Within PET-MAD-S 1.6 (machine-learned potential), the palladium sulfide Pd3S (space group No. 63) (uniaxial strain ε = +3% along [100]) is found to have a mean atomic volume of 15.8 Å³ per atom.

Within r2SCAN meta-GGA, CaAg2 intermetallic (space group No. 74) is found to have a mean atomic volume of 23.1 Å³ per atom. When it is measured, the volume is 23.05 Å³/atom (diffraction).

SnIBr2 (space group No. 12) was studied in rev-vdW-DF2, where its mean atomic volume equals 42.4 Å³ per atom.

Sn2SiC (space group R3m) was studied in WC, where its mean atomic volume equals 19.7 Å³ per atom.